Calculated properties

PW91 predicts that cubic perovskite CdRbCl3 has a volume of 29.4 Å³ per atom. In the lab, CdRbCl3 (Pnma) shows a volume of 26.90 Å³/atom (diffraction).

LDA gives Cu3TaTi2 (P3m1) (under an applied pressure of 15 GPa) a density of states within about 0.2 eV of the Fermi level of 0.938 states/eV per atom.

PBE+U predicts that ilmenite FeTiO3 (uniaxial ε_[0001] = +2%, ε⊥ = 0) has a magnetic moment of 0.80 μB per atom.

HSE06 gives Sb2Se2Te (R-3m) (biaxial ε∥ = -2%, (0001) plane) a computed band gap of 0.42 eV.

PBE gives Ag2Na3F5 (Immm) (-1% [001] uniaxial strain) a longest distance from Na to its first shell of neighbours of 2.445 Å and a mean transverse strain of 0.378 %.

MACE-MPA-0 (machine-learned potential) gives L12 Pd3Fe a shear modulus (Hill average) of 80.30 GPa, a Young's modulus (Hill average) of 208.4 GPa, an elastic constant C11 of 237.5 GPa, an elastic constant C12 of 138.3 GPa, an elastic constant C44 of 110.9 GPa and a Poisson's ratio (Hill average) of 0.297. Measurements on it find a C11 of 206 GPa (L12 ordered (Cu3Au type), 80 K) and a C44 of 90 GPa (L12 ordered (Cu3Au type), 80 K).

HSE06@PBE gives ordered Mg0.5Hg0.5I2 (P-4m2) (+1.5% equibiaxial strain in (001), other strain components zero) a computed smallest direct gap of 2.668 eV.

LDA gives InTe (C2/m) a formation energy of -0.30 eV per atom. In the lab, InTe (I4/mcm) shows a formation enthalpy of -17.2 kcal/mol (298 K).